| compound | symmetry | system | theory | remark | result | experiment |
|---|---|---|---|---|---|---|
| ordered AlP0.6As0.4 | No. 119 | - | B3LYP | - | calculated energy band gap 2.81 eV | - |
| LaAs3O8 | No. 8 | - | DFT-PBEsol | - | average first-shell bond length around the As site 2.094 Å | - |
| La2GaAlO6 | No. 123 | - | GW (G₀W₀@PBE) | - | calculated direct gap Eg,dir 4.885 eV | - |
| MgZn2O3 | No. 156 | P3m1 order with 17% unlike pairs | DFT-PBE | - | crystal density 4.575 g/cm³; mean nearest-neighbour distance 1.996 Å; lattice constant a 3.290 Å; unit-cell parameter c 15.73 Å | - |
| ordered Hf0.5Zr0.5O2 | No. 65 | - | DFT-PBE | doubtful: it includes the strain energy of another functional's geometry | relative total energy (P-4m2 phase taken as zero) -11.94 meV per atom | - |
| IrCoAl2 | No. 123 | +3.6% uniaxial strain along [001] | CHGNet 0.3.0 (machine-learned potential) | - | energy difference ΔE with respect to the unstrained lattice 3.047 meV per atom; uniaxial stress (+ tensile, − compressive) 2.517 GPa | - |
| BAlP2 | P-4m2 | +1.5% shear strain between [110] and [001] | PET-OMat-S (machine-learned potential) | - | energy difference ΔE with respect to the unstrained lattice 1.021 meV per atom; τ 1.348 GPa | - |
| MgCdSn2O6 | R3 | - | DFT-PBE | - | volume 12.6 Å3/atom | - |
| MgCdZn2O4 | No. 6 | +1.6% biaxial strain in the (001) plane, other dimensions held | DFT-PBE | - | effective mass of electrons 0.16 m0 | - |
| IrNiGeSi | No. 26 | - | DFT (r2SCAN) | doubtful: it includes the strain energy of another functional's geometry | ΔHf -0.42 eV atom⁻¹ | - |
| HfZr3Ti2N6 | No. 8 | - | DFT (r2SCAN) | - | calculated energy band gap 0.00 eV | - |
| Fe2CoNi | P4/mmm | - | DFT-PBE | - | calculated energy band gap 0.00 eV | - |
| Na2Br3 | No. 167 | - | DFT (r2SCAN) | - | density of states within about 0.2 eV of the Fermi energy 0.793 states/eV per atom | - |
| Ni2Pd2Si3Ge | Pm | - | DFT-PBE | - | volume 14.1 Å3/atom | - |
| MgO | Fm-3m | - | rigid-ion Morse (force field) | - | polycrystalline longitudinal elastic wave velocity vl 9.292 km s⁻¹; transverse elastic wave velocity in the polycrystal 5.363 km s⁻¹; Debye temperature (elastic) 836.1 K | longitudinal speed of sound 9.696 km/s (rock salt, 293 K, Hill average of single-crystal constants, resonance), transverse speed of sound 6.05 km/s (298 K), Debye temperature 936 K (298 K, from elastic constants) |
| Co2GeSi2 | No. 139 | - | MACE-MPA-0 (machine-learned potential) | - | volume 14.0 Å3/atom | - |
| In2Ga5P2Sb5 | No. 8 | - | PBE+D4 | - | volume 27.7 Å3/atom | - |
| CoPtNi2Si4 | Pm | - | SevenNet-0 (machine-learned potential) | - | lowest zone-centre optic mode frequency (negative when imaginary) 89.99 cm⁻¹ | - |
| MnAu2 | No. 139 | - | DFT-PBE | - | lattice constant a 3.400 Å; unit-cell parameter c 8.760 Å; crystal density 14.72 g/cm³; mean nearest-neighbour distance 2.785 Å; shortest Mn–neighbor distance in the first coordination shell 2.785 Å; longest Mn bond length in the first coordination shell 2.974 Å | a = 3.363 Å (body-centred tetragonal, powder, Debye-Scherrer X-ray diffraction), density 15.33 g/cm³ (body-centred tetragonal, powder, Debye-Scherrer X-ray diffraction) |
| GeZr2O6 | C2 | - | DFT-PBE | - | lattice constant a 9.920 Å; lattice parameter b 6.065 Å; unit-cell parameter c 6.415 Å; crystal density 3.023 g/cm³; mean nearest-neighbour distance 1.852 Å; ∠(a, c) of the conventional cell 92.38 ° | - |
| FeB-type titanium monosilicide | - | - | AM05 | - | volume 14.5 Å3/atom | - |
| ScInGa2O6 | R3 | +1.5% biaxial strain in the (0001) plane | DFT (r2SCAN) | - | lattice constant a 5.304 Å; unit-cell parameter c 13.63 Å; crystal density 5.930 g/cm³; mean nearest-neighbour distance 1.987 Å; shortest In–neighbor distance in the first coordination shell 2.131 Å; longest In bond length in the first coordination shell 2.264 Å | - |
| GaBN2 | No. 156 | - | DFT (r2SCAN) | - | volume 8.6 Å3/atom | - |
| BaCdMgTeO6 | No. 216 | - | SevenNet-0 (machine-learned potential) | - | ΔHf -1.79 eV atom⁻¹ | - |
| ordered Sn0.75Ge0.25Se2 | No. 10 | - | PBE+D3(BJ) | - | lattice constant a 8.830 Å; lattice parameter b 3.790 Å; unit-cell parameter c 8.900 Å; crystal density 5.939 g/cm³; mean nearest-neighbour distance 2.668 Å; ∠(a, c) of the conventional cell 95.39 ° | - |
| InS | Fm-3m | - | DFT (r2SCAN) | - | ΔHf -0.56 eV atom⁻¹ | InS (Pnnm): formation enthalpy -138.1 kJ/mol (298.15 K) |
| CuPb4Se4S4 | R3m | +2.4% biaxial strain in the (0001) plane | DFT (LDA) | - | density of states within about 0.4 eV of the Fermi energy 0.621 states/eV per atom | - |
| KLaZr2Se6 | No. 123 | - | DFT-PBEsol | - | volume 27.6 Å3/atom | - |
| Cd2ZrTiO6 | No. 146 | - | DFT (LDA) | doubtful: it includes the strain energy of another functional's geometry | ΔHf -2.56 eV atom⁻¹ | - |
| Mn2IrCo | No. 12 | at 7.5 GPa | DFT-PBEsol | not the ground state | magnetization M 0.18 Bohr magnetons per atom | - |
| In2AlAsSb2 | No. 22 | - | DFT-PBEsol | - | calculated energy band gap 0.00 eV | - |
| GaAl3O6 | R3 | +1.2% biaxial strain in the (0001) plane | PBE+D3 | - | calculated direct gap Eg,dir 4.278 eV | GaAl3O6 (alloy, R-3c): band gap 7.88 eV (film, XPS energy-loss onset) |